compound & space group & case & method & remark & calculated band gap [eV] & lab value \\
\hline
ordered KAlS$_{1.5}$Te$_{0.5}$ & C2, no. 5 & fixed Ag$_{2}$Al$_{2}$S$_{3}$Te cell & HSE & - & 3.45 & - \\
SiP$_{2}$O$_{7}$ & P6$_{3}$/m, no. 176 & - & DFT-LDA & - & 6.00 & - \\
monoclinic MnGeO$_{3}$ & - & (001)-layered antiferromagnetic order & B1WC & - & 2.08 & - \\
Ni$_{8}$Mg & I4/mmm, no. 139 & fixed Ni$_{8}$Al cell & r²SCAN & - & 0.00 & - \\
InGaAl4As4P2 & Cm & on the lattice of InGaAl4Sb4P2 & HSE & - & 1.02 & - \\
C$_{16}$H$_{2}$Br$_{2}$F$_{10}$N$_{4}$ & P$\bar{1}$, no. 2 & under an applied pressure of 6 GPa & evGW0@r2SCAN & - & 3.73 & - \\
Pb$_{5}$HgSe$_{6}$ & C2/m, no. 12 & - & B3PW91 & - & 1.06 & - \\
ordered GeS$_{0.25}$Se$_{0.75}$ & Pm, no. 6 & -2% [010] uniaxial strain & mBJ & - & 1.19 & GeS0.25Se0.75 (alloy, Pnma): band gap 1.27 eV (nanostructure, diffuse reflectance) \\
double perovskite Sr$_{2}$AlNbO$_{6}$ & - & +2.25% biaxial strain parallel to (111) & HISS & - & 5.21 & - \\
ordered Mg$_{0.5}$Hg$_{0.5}$Te & Pmn2$_{1}$, no. 31 & -0.75% [010] uniaxial strain & rev-vdW-DF2 & - & 0.49 & - \\
ordered FeIn$_{0.5}$Ga$_{1.5}$Se$_{4}$ & C2, no. 5 & nonmagnetic calculation & MS-PBEl & - & 0.00 & - \\
Ni4Pt5Cu & P4/mmm & - & HSE & - & 0.00 & - \\
hexagonal U$_{3}$O$_{8}$ & - & - & BEEF-vdW & doubtful & 0.00 & U3O8 (Amm2): band gap 1.89 eV (film, UV-vis spectroscopy) \\
TaNi$_{2}$B$_{4}$ & Immm, no. 71 & - & HSE03 & - & 0.00 & - \\
1T-PtSe$_{2}$ & P$\bar{3}$m1, no. 164 & +2.25% biaxial strain parallel to (0001) & r2SCAN+D3(BJ) & - & 0.00 & PtSe2 (1T, P-3m1): band gap 0.62 eV (film, bilayer, scanning tunneling spectroscopy) \\
Ni$_{2}$AgCuAl$_{6}$ & P3m1, no. 156 & +4.5% shear deformation between [0001] and [11$\bar{2}$0] & r²SCAN & - & 0.00 & - \\
Fe$_{5}$Ni$_{6}$Al & Immm, no. 71 & -0.75% [001] uniaxial strain & r²SCAN & - & 0.00 & - \\
Ti$_{2}$Nb$_{3}$Ru$_{5}$ & P4/mmm, no. 123 & +3% shear deformation between [001] and [110] & HISS & - & 0.00 & - \\
Cd$_{3}$STe$_{2}$ & P3m1, no. 156 & - & LDA (VWN) & - & 0.00 & - \\
FeIr$_{3}$ & Pm$\bar{3}$m, no. 221 & fixed UIr$_{3}$ cell & PBEsol+DMFT & - & 0.00 & - \\
Au2CdSiS4 & Pmn21 & - & M11-L & - & 1.50 & - \\
Mn$_{3}$WO$_{6}$ & R$\bar{3}$, no. 148 & -0.5% [11$\bar{2}$0] uniaxial strain & GW (G0W0 from r2SCAN) & not the ground state & 2.14 & - \\
Ba$_{2}$SrI$_{6}$ & P$\bar{6}$2m, no. 189 & +1.6% [11$\bar{2}$0] uniaxial strain & DD-RSH-CAM & - & 4.45 & - \\
BaNbP$_{2}$ & R$\bar{3}$m, no. 166 & - & HSE & - & 0.00 & - \\
Mg$_{2}$Al$_{2}$Te$_{5}$ & P$\bar{3}$m1, no. 164 & - & HSE12s & - & 1.39 & - \\
CoPd$_{2}$Ni$_{9}$ & P4/mmm, no. 123 & - & BEEF-vdW & - & 0.00 & - \\
CuAlS$_{2}$ & P4$_{2}$/m, no. 84 & - & HSE & - & 4.36 & CuAlS2 (chalcopyrite): band gap 3.5 eV (approximate) \\
FeNiSb & P$\bar{6}$2m, no. 189 & - & PBEsol+DMFT & not the ground state & 0.00 & - \\
IrN$_{2}$ & P2$_{1}$/c, no. 14 & -2.25% biaxial strain parallel to (100) & HSEsol & - & 1.08 & - \\
Ga$_{2}$Al$_{4}$P$_{3}$Sb$_{3}$ & P$\bar{4}$m2, no. 115 & P$\bar{4}$m2-type order, 44% pairs of dissimilar atoms & HSE & - & 1.14 & - \\
C14H24Ge2 & C2/m & - & DFT-LDA & - & 4.50 & - \\
C$_{8}$H$_{6}$Te$_{2}$ & P2$_{1}$/c, no. 14 & - & DD-r2SCANH & - & 3.74 & - \\